r2SCAN+rVV10 predicts that Pb substituting for In (next to 1 In and 3 Se) in a sheet of In3GaSe3S (8.33% Pb) (remark: doubtful) has a work function Φ of 4.75 eV.
DFT-r2SCAN gives monoclinic ZnAg2SiO4 (Pc) a calculated maximum gap around the Fermi energy of 1.018 eV and a calculated energy separation between the highest filled and lowest empty states of 1.018 eV.
Experiment gives CoC2N2S2 (C2/m) an ordered moment of 3.02 μB (for Co, 1.5 K, neutron powder diffraction). DFT (LDA) predicts that monoclinic CoC2N2S2 (C2/m) has a maximum local spin moment of 0.771 μB.
DFT-r2SCAN predicts that monoclinic Hg2Cd2SeTe3 (Cm) has an average distance from Cd to its 4 nearest neighbors of 2.799 angstrom and an average distance from Hg to its 4 nearest neighbors of 2.809 angstrom.